DFT results

At the r2SCAN+rVV10 level, MgNiP2S6 [C2/m, no. 12] shows an energy of formation of -0.66 eV per atom.

According to HSE, KNiO2 [Cmcm, no. 63] has a calculated least direct gap of 2.91 eV.

According to r²SCAN, Hf2Ni3Si8 [Amm2, no. 38] has a volume of 14.2 Å³ per atom.

According to r²SCAN, perovskite-type BLaRh3 has a shear modulus of 69 GPa and a Young's modulus of 184 GPa.

At the r2SCAN+rVV10 level, HgO6SnTe [P42nm, no. 102] shows a net moment of 0.00 μB per atom.

At the r²SCAN level, CeNi4Sn [F-43m, no. 216] shows a density of 9.35 g/cm³, an energy above competing phases of 50 meV/atom, a cohesive energy of 4.63 eV/atom and a states at Fermi level of 0.65 per eV per atom.

At the r2SCAN+rVV10 level, AgBiCa [Pnma, no. 62] shows an energy of formation of -0.64 eV per atom.

As measured, Tl2Mn2O7 (Fd-3m) has an ordered moment of 2.5 μB (polycrystal, for Mn, 50 K, neutron powder diffraction) and a saturation magnetisation of 0.4 T. At the r2SCAN+U level, Tl2Mn2O7 [Fd-3m] shows a largest atomic moment of 2.70 μB, a magnetisation of 0.57 T and a lead of parallel spins over the best other order of 19 meV per magnetic atom.

At the r²SCAN level, skutterudite rhodium triarsenide shows a net moment of 0.00 μB per atom.

According to r2SCAN+rVV10, O6Pb2SrW [R3, no. 146] has a net moment of 0.00 μB per atom.

At the GGA-PBE level, Gd2IMn2 [P63/mmc, no. 194] shows a net moment of 2.80 μB per atom.

At the r²SCAN level, Fe2NiSiTi2 [Ama2, no. 40] shows a volume of 12.8 Å³ per atom.

At the r²SCAN level, PdSr2 [Pnma, no. 62] shows a net moment of 0.00 μB per atom.

According to r2SCAN+rVV10, YFO (YFeO3) [Pnma, no. 62] has a net moment of 0.00 μB per atom.

At the GGA-PBE level, Cu7Gd2 [Cmcm, no. 63] shows a largest atomic moment of 7.01 μB, a magnetisation of 0.00 T, a size of the spin polarisation at Fermi level of 0.0 % and a lead of parallel spins over the best other order of -5 meV per magnetic atom.

At the r²SCAN level, EuGa2Ni [Cmcm, no. 63] (remark: the magnetic order is undecided) shows a net moment of 1.77 μB per atom.

Measurements on LiCdBO3 (P-1) find a volume of 10.99 Å³/atom (diffraction). According to r2SCANh, LiCdBO3 [P-1] has a volume of 10.9 Å³ per atom.

At the r2SCAN+rVV10 level, LuRhO3 [Pnma] shows a net moment of 0.00 μB per atom.

At the GGA-PBE level, BBe3Os [Cm, no. 8] shows a density of 8.19 g/cm³, an energy above competing phases of 237 meV/atom, a cohesive energy of 5.18 eV/atom and a states at Fermi level of 0.29 per eV per atom.

According to r²SCAN, F5SrTi [C2/c, no. 15] (remark: the magnetic order is undecided) has a net moment of 0.00 μB per atom.

According to r²SCAN, Ca6Ni7 [R-3m, no. 166] has a density of 4.42 g/cm³, an energy above competing phases of 210 meV/atom, a cohesive energy of 3.37 eV/atom and a states at Fermi level of 0.58 per eV per atom.

At the rev-vdW-DF2 level, Hf3Te2S4 [P-3m1] shows a calculated band gap of 0.00 eV.

At the HSE level, O4Rb2Zn3 [C2/c, no. 15] shows a net moment of 0.00 μB per atom.

At the HSE level, CaHfN2 [R-3m, no. 166] shows a calculated least direct gap of 2.34 eV and a density of 7.88 g/cm³.

According to r²SCAN, FeGaMn [P63/mmc, no. 194] has a density of 7.50 g/cm³, an energy above competing phases of 68 meV/atom, a cohesive energy of 3.68 eV/atom and a states at Fermi level of 0.22 per eV per atom.

According to HSE, BeCsF3 [Pnma, no. 62] has a calculated least direct gap of 8.99 eV.

At the r2SCAN+rVV10 level, TaTc2Ti2 [I4mm, no. 107] shows an energy of formation of -0.47 eV per atom.

At the r²SCAN level, CdNa2S2 [Iba2, no. 45] shows a net moment of 0.00 μB per atom.

At the r2SCAN+rVV10 level, InSnTe [P-3m1, no. 164] shows an energy of formation of -0.28 eV per atom.

At the r²SCAN level, BeThO3 [R3m] shows a net moment of 0.00 μB per atom.

According to r2SCAN, harmonic, RbTlI2 [I41/amd] (element: Tl) has a lowest optical phonon at Γ (negative if imaginary) by r2SCAN of 19 cm⁻¹, a highest phonon at Γ without the LO shift by r2SCAN of 92 cm⁻¹, a lowest phonon among the waves that double the cell (negative if imaginary) by r2SCAN of 14 cm⁻¹, a most imaginary phonon (negative, or 0 if there is none) by r2SCAN of 0 cm⁻¹, a top of the phonon spectrum by r2SCAN of 103 cm⁻¹ and a mean phonon frequency by r2SCAN of 51 cm⁻¹.

According to r2SCAN+rVV10, PoSnTh [P4/nmm, no. 129] has a volume of 30.9 Å³ per atom.